Simulation summary

Within mTASK, SrCu₂O₂ in I4₁/amd (r²SCAN-relaxed geometry) is found to have a theoretical band gap of 2.36 eV. When it is measured, the band gap is 3.3 eV (tetragonal, direct).
Within LC-ωPBE, rutile MgF₂ in P4₂/mnm (r²SCAN-relaxed geometry) is found to have a theoretical band gap of 15.30 eV. When MgF2 (P42/mnm) is measured, the band gap is 12.4 eV (reflectance).
Within HSE06 with spin-orbit coupling, Cs₂PdSe₈ in I4₁/acd (r2SCAN+rVV10 optimized structure) is found to have a theoretical band gap of 2.04 eV.
Within SCAN, NaClO₃ in P2₁3 is found to have a theoretical band gap of 6.34 eV.
langasite-type Sr₃Ga₃TaSi₂O₁₄ was studied in r2SCAN0, where its theoretical band gap equals 7.10 eV.
Within r2SCANh, ZnSc2S4 in Fd-3m is found to have a theoretical band gap of 1.56 eV. Experimentally, ZnSc2S4 (Fd-3m) has a band gap of 2.1 eV (powder, 300 K, optical).
Within revPBE+D3, calciotantite (CaTa₄O₁₁) is found to have a theoretical band gap of 3.68 eV. Experiment gives it a band gap of 4.5 eV (optical transmission).
C40 CrSi2 in P6222 was studied in DFT-HSE06, where its theoretical band gap equals 1.38 eV. Experimentally, CrSi2 (P6222) has a band gap of 0.4 eV (hexagonal C40, quoted from earlier experiments).